Calculated properties

1. SrTiIrGa (F-43m, No. 216): BLYP ne − no 0.000
2. Mg3CdTe4 (P-43m, No. 215), at 2 GPa: r²SCAN calculated minimum direct band gap 2.547 eV; vs observed: Mg3CdTe4 (alloy, F-43m): band gap = 2.8 eV (film)
3. ScGaN2 (P2/m, No. 10), -2.4% isotropic strain within the (100) plane: r²SCAN calculated minimum direct band gap 1.732 eV
4. YInGe2O7 (C2, No. 5): HSE formation enthalpy -2.21 eV per atom
5. SrAg2GaSn (Imm2, No. 44): GGA-PBEsol lowest optical phonon frequency at Γ (imaginary shown as negative) 58.35 cm^-1, EPC constant λ 0.525, electron mean free path (EMFP) at 300 K 5.856 nm
6. InAl6N7 (R3m, No. 160): HSE03 calculated minimum direct band gap 2.309 eV
7. Rb4H2O2BrCl (Pm, No. 6): SevenNet-l3i5 (machine-learned potential) (remark: without LO-TO splitting) highest Γ-point phonon frequency 3661 cm^-1
8. Ca2Zn3S4Se (I-4m2, No. 119): r²SCAN calculated minimum direct band gap 2.545 eV
9. Y2S3 (R-3): r²SCAN volume 26.5 A^3/atom; vs observed: Y2S3 (P21/m): volume = 23.57 Å³/atom (293 K, diffraction)
10. LaCuAs (P63/mmc): HISS density of states N(E) averaged over approximately EF ± 0.2 eV 0.668 states/eV per atom, Hill-averaged shear modulus GH 61.72 GPa, VRH Young's modulus 151.4 GPa, elastic stiffness coefficient c11 192.3 GPa, elastic stiffness coefficient c12 57.02 GPa, elastic stiffness coefficient c13 51.48 GPa
11. KNaLiVTe4 (I-4): r2SCANh calculated band gap 1.22 eV
12. CaZnO2 (R-3m, No. 166): SevenNet-l3i5 (machine-learned potential) formation enthalpy -2.05 eV per atom
13. Sc2RuAl (Fm-3m): HSE03+SOC calculated band gap 0.00 eV
14. ZnBe4S2Se3 (Imm2, No. 44): r²SCAN (remark: doubtful) hole conductivity effective mass (directional harmonic mean) 0.503 m0
15. AgPbSeF (P4/nmm): MS2 (remark: doubtful: it includes the strain energy of another functional's geometry) formation enthalpy -0.95 eV per atom
16. GaAl4N2P3 (I-4m2, No. 119), +0.8% isotropic strain within the (001) plane: PET-OMat-S (machine-learned potential) (remark: without LO-TO splitting) highest Γ-point phonon frequency 570 cm^-1
17. ZrTiSi2O8 (Immm, No. 71): GGA-PBEsol volume 9.7 A^3/atom
18. LuTaO4 (I41/a, No. 88): RS-DDH+SOC calculated minimum direct band gap 6.736 eV
19. Sr4O2I3Br (Cm, No. 8): GGA-PBEsol formation enthalpy -2.37 eV per atom
20. Ti2WAl3 (R-3m): r2SCAN+SOC formation enthalpy -0.28 eV per atom
21. InGa5As3Sb3 (P3m1, No. 156), +2.4% isotropic strain within the (0001) plane: r²SCAN unit cell dimension a 4.334 angstrom, cell length c 20.47 angstrom, crystal density 5.255 g/cm³, mean nearest-neighbour distance 2.577 angstrom, minimum first-shell coordination distance d_min of In 2.648 angstrom, largest In–ligand distance in the first coordination shell 2.655 angstrom
22. Zn3CoN (P4/mmm, No. 123): SevenNet-0 (machine-learned potential) Hill-averaged shear modulus GH 20.80 GPa, VRH Young's modulus 59.04 GPa, elastic stiffness coefficient c11 165.6 GPa, elastic stiffness coefficient c12 70.33 GPa, elastic stiffness coefficient c13 102.6 GPa, elastic stiffness coefficient c33 250.2 GPa
23. GeSiO4 (Cmmm, No. 65), at 6 GPa: GGA-PBEsol lowest optical phonon frequency at Γ (imaginary shown as negative) 163.6 cm^-1, average κL at 300 K 59.49 W m-1 K-1, isotopically pure lattice thermal conductivity κ_pure at 300 K, averaged over x, y and z 62.84 W m-1 K-1
24. AgInGeSe4 (I-4, No. 82): r²SCAN unit cell dimension a 5.831 angstrom, cell length c 10.99 angstrom, crystal density 5.430 g/cm³, mean nearest-neighbour distance 2.455 angstrom